Computed values

When Au2BiInNi in P3m1, No. 156 (in the PdAu2InBi lattice) is calculated with HISS, the calculated Eg is 0.00 eV.
We ran PET-OMAD-S (machine-learned potential) on Tl2PdSe2 in Immm and found that its formation energy from the elements is -0.34 eV per atom.
We ran r2SCAN meta-GGA on PtNi2Ge4 in R-3m (-1.2% biaxial strain in the (0001) plane) and found that its atomic volume is 15.0 Å³/atom.
We ran PET-OMat-S (machine-learned potential) on TiIrGe in P-6m2 and found that its stiffness matrix element C44 is 48.46 GPa, its Poisson's ratio (Hill) is 0.339, its longitudinal wave velocity of the polycrystalline aggregate is 4.893 km/s, its transverse wave speed cT in a polycrystalline solid is 2.417 km/s and its elastic Debye temperature θD is 325.5 K. In the lab, TiIrGe (Pnma) shows a Debye temperature of 399 K (polycrystal, calorimetric, T^3 term of low-temperature specific heat).
When Ni5Si in P-62m, No. 189 is calculated with mBEEF, the formation energy from the elements is -0.25 eV per atom.
We ran r2SCAN meta-GGA on AgAlBaF6 in P312, No. 149 (under an applied pressure of 1.5 GPa) and found that its unit-cell edge length a is 5.713 Å, its c-axis lattice parameter is 5.013 Å, its density ρ is 4.526 g/cm3, its avg. NN distance rNN is 1.962 Å, its shortest bond length from F to its first coordination sphere is 1.811 Å and its first-shell F bond distance (max.) is 1.811 Å.
We ran DFT (PBEsol) on Ti3Te4 in C2/m (at 1.5 GPa) and found that its calculated Eg is 0.00 eV.
When Hf4Pt2In5 in P2/m (-2.25% biaxial strain in the (001) plane) is calculated with AM05, the N(E) within ~0.4 eV of EF is 0.542 states/eV per atom.
When Al3Ga3N4Sb2 in P3m1, No. 156 is calculated with HSE06 hybrid DFT, the N(E) within ~0.4 eV of EF is 0.151 states/eV per atom.
We ran SevenNet-0 (machine-learned potential) on CoFeMn2P4 in I-4, No. 82 (remark: doubtful: it relaxed to a cell whose proportions differ from the given one's by over 8%) and found that its wavenumber of the lowest-lying optical phonon at the Brillouin zone centre (negative if imaginary) is -80.60 cm⁻¹.
We ran GFN1-xTB (tight binding) on C4Ge3Si in P-6m2, No. 187 (-1% axial strain in the [11-20] direction) (remark: doubtful: it relaxed to a cell whose proportions differ from the given one's by over 8%) and found that its electron effective mass is 0.58 m_e.
When VSe (vanadium monoselenide) in Cmcm, No. 63 (-1.5% axial strain in the [010] direction) is calculated with LDA+U, the largest atomic spin magnetic moment is 2.558 μB.